{"formula": "CaMn2O4", "sg": "Pbcm", "xc": "SCAN", "remark": "in its own antiferromagnetic order", "net moment [μB/atom]": 0.00}
{"formula": "Fe2Mo3O8", "sg": "P63mc", "xc": "BEEF-vdW", "remark": "in its own antiferromagnetic order", "net moment [μB/atom]": 0.00}
{"formula": "hcp CrH", "xc": "r²SCAN+rVV10", "remark": "in its own antiferromagnetic order", "net moment [μB/atom]": 0.00}
{"formula": "tetragonal Heusler Rh2FeSn", "xc": "r²SCAN+D4", "net moment [μB/atom]": 1.03, "measured": "saturation moment per atom = 0.76 μB (tetragonally distorted Heusler, from low-field study)"}
{"formula": "double perovskite Ba2EuSbO6", "xc": "RPBE", "net moment [μB/atom]": 0.60}
{"formula": "Ba2BiFeS5", "sg": "Pnma, #62", "xc": "PBE+U", "remark": "in its own antiferromagnetic order", "net moment [μB/atom]": 0.00}
{"formula": "cubic perovskite KMnF3", "sg": "Pm-3m, #221", "xc": "rev-vdW-DF2", "remark": "in its own antiferromagnetic order", "net moment [μB/atom]": 0.00}
{"formula": "CdCr2S4 thiospinel", "xc": "r²SCAN+rVV10", "net moment [μB/atom]": 0.86, "measured": "saturation moment per atom = 0.8286 μB (single crystal, 4.5 K, SQUID magnetometry at 1 T)"}
{"formula": "orthorhombic CuGeO3", "sg": "Pmma, #51", "xc": "DFT-HSE06", "remark": "in its own antiferromagnetic order", "net moment [μB/atom]": 0.00}
{"formula": "FeTe2O5Br", "sg": "P2_1/c, #14", "xc": "LAK", "net moment [μB/atom]": 0.00}
{"formula": "Fe7C3", "sg": "Pnma, #62", "xc": "r²SCAN0", "remark": "it relaxed far from the starting structure; in its own antiferromagnetic order", "net moment [μB/atom]": 0.00}
{"formula": "Zr2Ga", "sg": "I4/mcm, #140", "xc": "DFT-r2SCAN", "net moment [μB/atom]": 0.00}
{"formula": "Li2EuGeS4", "sg": "I-42m, #121", "xc": "HSEsol", "remark": "in its own antiferromagnetic order", "net moment [μB/atom]": 0.00}
{"formula": "half-Heusler GdPdBi", "xc": "DFT (LDA)", "remark": "in its own antiferromagnetic order", "net moment [μB/atom]": 0.00}
{"formula": "V6O13", "sg": "C2/m, #12", "xc": "r²SCAN+rVV10", "net moment [μB/atom]": 0.21}
{"formula": "LuNi2B2C", "sg": "I4/mmm", "xc": "revPBE+D3", "net moment [μB/atom]": 0.00}
{"formula": "MoI2", "sg": "Cmce", "xc": "rev-vdW-DF2", "net moment [μB/atom]": 0.00}
{"formula": "tetragonal Nb5Ge3", "xc": "r²SCAN-L", "net moment [μB/atom]": 0.00}
{"formula": "YGa", "sg": "Cmcm, #63", "xc": "r²SCANh", "net moment [μB/atom]": 0.12}
{"formula": "USi3", "sg": "Pm-3m, #221", "xc": "SCAN", "net moment [μB/atom]": 0.00}
{"formula": "PbFeO(BO3)", "sg": "Pnma, #62", "xc": "revTPSS", "remark": "in its own antiferromagnetic order", "net moment [μB/atom]": 0.00}
{"formula": "Th3Si2", "sg": "P4/mbm", "xc": "DFT-r2SCAN", "net moment [μB/atom]": 0.00}
{"formula": "clinopyroxene LiCrGe2O6", "sg": "P2_1/c, #14", "xc": "AM05", "remark": "in its own antiferromagnetic order", "net moment [μB/atom]": 0.00}
{"formula": "Mn3B4", "sg": "Immm, #71", "xc": "r²SCAN+D3", "net moment [μB/atom]": 0.99}